First-principles data

crystal, symmetry, system, method, calculated energy band gap [eV], measured
Cu2HgSnS4, Pmn21, "(010) surface, 13.4 Å film", r²SCAN, 0.00, "bulk Cu2HgSnS4 (I-42m): band gap = 0.83 eV (powder, UV/Vis/NIR diffuse reflectance)"
monoclinic Hf5 N6 Y1, C2/m, -, HSE, 0.00, -
(010) triclinic Au3 Ge2 surface, P1̄, 10.5 Å film, HSE, 0.00, -
tetragonal Ge2 Ni1 Ti1, P4/nmm, -, AM05, 0.00, -
orthorhombic As1 Ge1 Sb1 Zn1, I2₁2₁2₁, -, HSE, 0.52, -
(101̄0) trigonal K1 Rh1 Se2 surface, P3̄m1, 6.6 Å film, HSE, 1.08, -
(100) tetragonal Li2 S4 Si1 Zn1 surface, I4̄, 11.1 Å film, r²SCAN, 3.35, bulk Li2 S4 Si1 Zn1 (orthorhombic): band gap = 3.9 eV
(001) monoclinic potassium nitrite surface, P2₁/c, 16.8 Å film, HSE, 4.48, -